First-principles data

Mg6BiSbN (#216) (ε_biax = +3% in the (001) plane) was studied in hybrid DFT (HSE06), where its calculated band gap equals 0.00 eV.
Within DFT (PBEsol), Ti3Ir2NiGa2Al (#38) is found to have a density of states within about 0.2 eV of the Fermi level of 0.369 states/eV per atom.
Within vdW-DF, CoNi3Si8 (#65) (ε_biax = +1.5% in the (010) plane) is found to have a density of states within about 0.4 eV of the Fermi level of 0.257 states/eV per atom, an energy relative to the unstrained cell of 2.753 meV/atom and a mean in-plane stress, positive in tension of 2.048 GPa.
Within r2SCAN+rVV10, Mn2Ga2S5 (P63/mmc) (remark: not the ground state) is found to have a net magnetic moment of 1.11 μB per atom.
Within hybrid DFT (HSE06), Li5AsO5 (#12) is found to have a formation energy of -1.90 eV per atom.
KBaAs (P-62m) (on the lattice of KBaSb) was studied in hybrid DFT (HSE06), where its mean electron effective mass equals 0.14 electron masses.
Cd7MgS6Se2 (#156) was studied in DFT (PBEsol), where its hole mass (harmonic mean over directions) equals 0.404 m_e.
Within BEEF-vdW, PtCu3Al6 (#156) (ε_biax = +2.4% in the (0001) plane) is found to have a density of states within about 0.2 eV of the Fermi level of 0.292 states/eV per atom, an energy relative to the unstrained cell of 11.88 meV/atom and a mean in-plane stress, positive in tension of 4.789 GPa.
Within DFT (LDA), full-Heusler HfCo2Ga is found to have a net magnetic moment of 0.00 μB per atom. In experiments on HfCo2Ga (Fm-3m), the saturation moment per atom is 0.15 μB.
Ba3HfMn2O9 (P-3m1) (+1.5% shear strain between [0001] and [11-20]) was studied in DFT (PBEsol) (remark: doubtful), where its hole mass (harmonic mean over directions) equals 2.328 m_e.
Within DFT (PBEsol), Ta2CoAl4 (#8) is found to have a volume of 15.0 Å³ per atom.
Ti5CuNi2 (#139) was studied in MACE-MPA-0 (machine-learned potential), where its volume equals 14.4 Å³ per atom.
Within GFN1-xTB (tight binding), Ti3HfCN3 (#123) is found to have an elastic constant C44 of 91.36 GPa, a Poisson's ratio (Hill average) of 0.277, a longitudinal speed of sound in a polycrystal of 6.864 km/s, a transverse speed of sound in a polycrystal of 3.812 km/s and an elastic Debye temperature of 592.1 K.
Within r2SCAN+D3(BJ), C6H8O2 (#15) (external pressure of 4 GPa) is found to have a lowest optical phonon at the zone centre (negative if imaginary) of 63.68 cm⁻¹.
ScMnGa (#129) was studied in DFT (LDA), where its density of states within about 0.2 eV of the Fermi level equals 0.978 states/eV per atom, its spin polarisation near the Fermi level equals 18.36 %, its shear modulus (Hill average) equals 31.03 GPa, its Young's modulus (Hill average) equals 84.21 GPa, its elastic constant C11 equals 99.12 GPa and its elastic constant C12 equals 91.98 GPa.
Within RPA@r2SCAN, Ni2CuSn (#225) is found to have a formation energy of -0.17 eV per atom.